First-principles data

Q: What does r2SCAN give for ZnO (F-43m, no. 216) ([110] axis strained uniaxially by +1.2%)?
A: The hole mass (harmonic mean over directions) is 0.502 m_e, the energy relative to the unstrained cell is 0.544 meV/atom and the uniaxial stress, positive in tension is 1.367 GPa.
Experiment gives unstrained ZnO (wurtzite, P63mc) a hole mass of 0.59 m_e.

Task: estimate the rSCAN result for ordered K$_{0.25}$Li$_{0.75}$I (Pm-3m, no. 221).
Answer: hole mass (harmonic mean over directions) 0.761 m_e

Task: estimate the RPBE result for InP (-1.5% (001) biaxial strain).
Answer: hole mass (harmonic mean over directions) 0.100 m_e, energy relative to the unstrained cell 3.420 meV/atom and mean in-plane stress, positive in tension -1.312 GPa
Measurements on unstrained InP (F-43m) find a hole mass of 0.64 m_e (density-of-states).

Task: estimate the PBEsol result for B1 CaS.
Answer: hole mass (harmonic mean over directions) 0.472 m_e, shear modulus (Hill average) 41.91 GPa, Young's modulus (Hill average) 102.5 GPa, elastic constant C11 138.9 GPa and elastic constant C12 23.02 GPa

Q: What does PBE give for CaCN$_2$ (R-3m, no. 166)?
A: The hole mass (harmonic mean over directions) is 0.875 m_e.

Task: estimate the GFN1-xTB (tight binding) result for BN (Fmm2, no. 42) (remark: doubtful).
Answer: hole mass (harmonic mean over directions) 1.361 m_e

Task: estimate the LDA result for wurtzite BeO (P63mc).
Answer: hole mass (harmonic mean over directions) 1.053 m_e

Q: What does LDA give for BeZnS$_2$ (P-4m2, no. 115) ([100] axis strained uniaxially by -3.6%)?
A: The hole mass (harmonic mean over directions) is 0.425 m_e, the energy relative to the unstrained cell is 9.248 meV/atom and the uniaxial stress, positive in tension is -5.086 GPa.

Task: estimate the PBE result for cristobalite-like GeSe2 (I-42d) (remark: doubtful).
Answer: hole mass (harmonic mean over directions) 0.480 m_e

Q: What does PW91 give for Bi2O2Se (I4/mmm) (+2.25% biaxial strain in the (001) plane, other dimensions held) (remark: doubtful: the gap is so narrow that the bands may be inverted)?
A: The hole mass (harmonic mean over directions) is 0.498 m_e.
Measurements on unstrained Bi2O2Se (I4/mmm) find a hole mass of 0.3 m_e (single crystal, transverse, ARPES).

Task: estimate the LDA result for TiSi2C3 (I-4m2).
Answer: hole mass (harmonic mean over directions) 0.708 m_e, shear modulus (Hill average) 83.26 GPa, Young's modulus (Hill average) 220.2 GPa, elastic constant C11 418.8 GPa and elastic constant C12 52.43 GPa

Task: estimate the PBEsol+U result for ZnSiN2 (P3m1) (-2% biaxial strain in the (0001) plane).
Answer: hole mass (harmonic mean over directions) 0.731 m_e, energy relative to the unstrained cell 12.02 meV/atom and mean in-plane stress, positive in tension -9.268 GPa

Q: What does RPBE give for rock-salt MgS (Fm-3m) (+1% biaxial strain in the (001) plane)?
A: The hole mass (harmonic mean over directions) is 0.512 m_e, the energy relative to the unstrained cell is 1.531 meV/atom and the mean in-plane stress, positive in tension is 1.354 GPa.

Q: What does PBEsol give for IrF$_3$ (R-3c, no. 167)?
A: The hole mass (harmonic mean over directions) is 2.123 m_e, the shear modulus (Hill average) is 29.20 GPa, the Young's modulus (Hill average) is 76.09 GPa, the elastic constant C11 is 95.91 GPa and the elastic constant C12 is 33.38 GPa.

Task: estimate the PBE result for 3C-SiC (F-43m, no. 216) ([110] axis strained uniaxially by +2.4%).
Answer: hole mass (harmonic mean over directions) 0.493 m_e, energy relative to the unstrained cell 8.258 meV/atom and uniaxial stress, positive in tension 10.36 GPa
As measured, unstrained SiC (3C, F-43m) has a hole mass of 0.45 m_e.

Task: estimate the PBEsol result for stishovite (SiO2) (P42/mnm) (at 2 GPa).
Answer: hole mass (harmonic mean over directions) 1.216 m_e, shear modulus (Hill average) 212.7 GPa, Young's modulus (Hill average) 516.9 GPa, elastic constant C11 432.0 GPa and elastic constant C12 211.0 GPa
In the lab, SiO2 (P42/mnm) at ambient pressure shows a Young's modulus of 531 GPa (ultrasonic sound velocities). In the lab, SiO2 (stishovite (rutile structure), P42/mnm) at ambient pressure shows a shear modulus of 220 GPa (298 K, isotropic average), a C11 of 453 GPa (298 K) and a C12 of 211 GPa (298 K).